r²SCAN0 gives tetragonal spinel LiZnNbO4 in P4322 a calculated smallest direct band-gap energy Eg,dir of 5.96 eV. Measurements on EuLiPSe4 (Ama2) find a = 10.559, b = 10.415, c = 6.492 Å (crystal structure refinement, on the paper's own axes). vdW-DF3-opt2 predicts that EuLiPSe4 in Ama2 has an a of 9.712 angstrom, a lattice parameter b of 9.797 angstrom and a c-axis length of 7.269 angstrom. r²SCANh gives GeK4P4S12 in C2/c a calculated smallest direct band-gap energy Eg,dir of 3.30 eV. LAK predicts that Heusler AlNi2Ti has a formation energy per atom of -0.57 eV per atom. DFT (LDA) gives antimonselite (Sb2Se3) (remark: the highest of several in any direction) a LO phonon frequency at Γ of 214 cm⁻¹. When Ge3N4 (phase not stated) is measured, the formation enthalpy is -63 kJ/mol. BLYP gives phenacite-type Ge3N4 a formation energy per atom of 0.15 eV per atom. PBE+D3 predicts that AsCeRh in Pnma has an isotropic modulus of rigidity of 43.0 GPa, an aggregate Young's modulus of 115 GPa, a Poisson's ratio of a randomly oriented polycrystal of 0.334, a stiffness matrix element C11 of 103 GPa, a stiffness matrix element C12 of 75.9 GPa and a stiffness matrix element C13 of 100 GPa. DFT-r2SCAN predicts that B2 GaRu in Pm-3m has a crystal cohesive energy of 4.89 eV per atom.